First-principles data

crystal & symmetry & case & lab value & functional & remark & result \\
\hline
NbAl3 & No. 123 & - & - & PBEsol & - & elastic Debye temperature θ_D 385.6 K \\
β-Si3N4 & P63/m & +1% biaxial strain in the (0001) plane & unstrained Si3N4 (P63/m): thermal conductivity = 30 W/(m K) (ceramic, hot-pressed with sintering aids), thermal conductivity = 69 W/(m K) (in the basal plane, 300 K); unstrained Si3N4 (β, P63/m): thermal conductivity = 180 W/(m K) (single crystal, along c, single grain within a sintered ceramic, thermoreflectance microscopy) & PET-OMat-S (machine-learned potential) & - & lattice thermal conductivity at 300 K, averaged over x, y and z 155.9 W m-1 K-1; phonon thermal conductivity perpendicular to the c-axis at 300 K 111.5 W m-1 K-1; lattice contribution to the c-axis thermal conductivity at 300 K 244.7 W m-1 K-1; average lattice thermal conductivity of the isotopically pure crystal at 300 K 162.8 W m-1 K-1 \\
V2Pt3Zn & No. 123 & +1.5% uniaxial strain along [001] & - & HSE06 & - & calculated band gap 0.00 eV \\
Mg5Y & Cmmm & +2.4% shear strain between [001] and [100] & - & HSE12s & - & lowest zone-center optical phonon frequency (negative if imaginary) 137.3 1/cm \\
SrO2 & No. 71 & - & SrO2 (tetragonal, I4/mmm): density = 4.71 g/cm³ (X-ray density) & HSE06 & - & length of lattice vector a 4.209 angstrom; b 4.450 angstrom; lattice parameter c 4.907 angstrom; D_calc 4.323 g cm⁻³; mean nearest-neighbour distance 1.841 angstrom; shortest center-to-vertex distance in the Sr coordination polyhedron 2.563 angstrom \\
TeAsCl & No. 186 & - & - & rVV10 & - & ΔE_f -0.44 eV/atom \\
PdSn & No. 194 & - & PdSn (Pnma): volume = 18.74 Å³/atom (diffraction) & PBEsol & - & cell volume per atom 19.7 Å3/atom \\
CaNi2Si2N & No. 139 & - & - & PBEsol & - & DOS within ~0.2 eV of E_F 0.307 states/eV per atom; Hill-averaged shear modulus G_H 57.23 GPa; VRH-averaged elastic modulus E 151.5 GPa; second-order elastic constant C11 160.8 GPa; second-order elastic constant C12 112.0 GPa; second-order elastic constant C13 119.5 GPa \\
VIr2Rh & No. 123 & +2% biaxial strain in the (110) plane & - & LDA & - & cell volume per atom 13.7 Å3/atom \\
BaRh2Sn & No. 166 & - & - & PBEsol & doubtful & product of resistivity and electron mean free path along the c direction 94.20 10⁻¹⁶ Ω m² \\
YScTi & No. 107 & on the lattice of YScZr & - & HSE06 & - & calculated band gap 0.00 eV \\
HgZnSe2 & No. 122 & - & - & r²SCAN+SOC & - & ΔE_f -0.56 eV/atom \\
Mo2IrRh & P4/mmm & +2.4% biaxial strain in the (001) plane, other dimensions held & - & MACE-MPA-0 (machine-learned potential) & - & E_strained − E_unstrained 35.02 meV atom⁻¹; avg. in-plane stress (+ = tension) 14.79 GPa \\
MgSnO3 & No. 155 & - & - & PET-OMAD-S (machine-learned potential) & - & second-order elastic constant C44 78.03 GPa; Poisson's ratio (Voigt–Reuss–Hill average) 0.285; polycrystalline longitudinal sound velocity 6.776 km/s; polycrystalline transverse sound velocity 3.717 km/s; elastic Debye temperature θ_D 549.6 K \\
LaPtBi2 & No. 129 & - & - & LDA & - & DOS within ~0.2 eV of E_F 0.678 states/eV per atom \\
Ga2SnI6 & R3 & - & - & PBEsol+D3(BJ) & - & second-order elastic constant C33 33.20 GPa; second-order elastic constant C44 9.77 GPa; Poisson's ratio (Voigt–Reuss–Hill average) 0.309 \\
TlHCl & No. 139 & - & - & r²SCAN & doubtful: two programs disagree under PBEsol & directionally averaged hole effective mass (harmonic mean) 1.270 m0 \\
Mg2ZrN2 & No. 164 & -3% uniaxial strain along [0001] & - & PBEsol & without LO-TO splitting & ω_max(Γ) 485 1/cm \\
TiAl3-type Pd3In & No. 139 & at 2.5 GPa & - & vdW-DF2 & - & DOS within ~0.2 eV of E_F 0.411 states/eV per atom; average band velocity magnitude at E_F 6.401 10⁵ m/s \\
SnBiO2Br & No. 107 & - & - & r²SCAN+rVV10 & - & calculated min. direct gap 1.982 eV \\
WRu2Ni & I4/mmm & - & - & SevenNet-0 (machine-learned potential) & without LO-TO splitting & ω_max(Γ) 178 1/cm \\
TaTiWMo & No. 216 & - & - & r²SCAN & - & D_calc 12.93 g cm⁻³; mean nearest-neighbour distance 2.769 angstrom; length of lattice vector a 6.394 angstrom; ⟨d_NN⟩ (Ti site, 8-fold coordination) 2.769 angstrom \\
Al4As3Sb & P3m1 & - & - & PBEsol & - & lowest zone-center optical phonon frequency (negative if imaginary) 44.35 1/cm \\
In2Al4As3PSb2 & No. 5 & - & - & PET-MAD-S 1.6 (machine-learned potential) & - & ΔE_f -0.42 eV/atom \\
3R-TaS2 & - & -2% biaxial strain in the (0001) plane & unstrained TaS2 (Fmm2): volume = 35.06 Å³/atom (diffraction) & rev-vdW-DF2 & - & cell volume per atom 18.5 Å3/atom \\
CaMgHfZrN4 & No. 10 & - & - & HSE06 & - & cell volume per atom 12.3 Å3/atom \\
Ti2Pt2Ni2InAl & P-4m2 & +1% uniaxial strain along [001] & - & SevenNet-0 (machine-learned potential) & - & E_strained − E_unstrained 0.183 meV atom⁻¹; tension-positive uniaxial stress 0.390 GPa \\
Li2Be2PSb & No. 99 & - & - & r²SCAN & - & directionally averaged hole effective mass (harmonic mean) 0.282 m0 \\
Cs2La2ZnCdTe6 & Amm2 & - & - & SevenNet-l3i5 (machine-learned potential) & - & Hill-averaged shear modulus G_H 6.39 GPa; VRH-averaged elastic modulus E 16.64 GPa; highest Γ-point phonon frequency of the simulation cell 156.7 1/cm; energy relative to the composition-weighted average of CsLaCdTe3 and CsLaZnTe3 in their Cmcm forms 0.760 meV atom⁻¹; Poisson's ratio (Voigt–Reuss–Hill average) 0.302; polycrystalline longitudinal sound velocity 2.122 km/s \\
Cu2GeTe3 & Imm2 & - & - & LDA & - & cell volume per atom 25.6 Å3/atom \\
InBiOTe & No. 67 & at 1.5 GPa & - & PBEsol & without LO-TO splitting & ω_max(Γ) 382 1/cm \\
Pb5S2Se2Te & R3m & - & - & HISS & - & calculated band gap 0.94 eV \\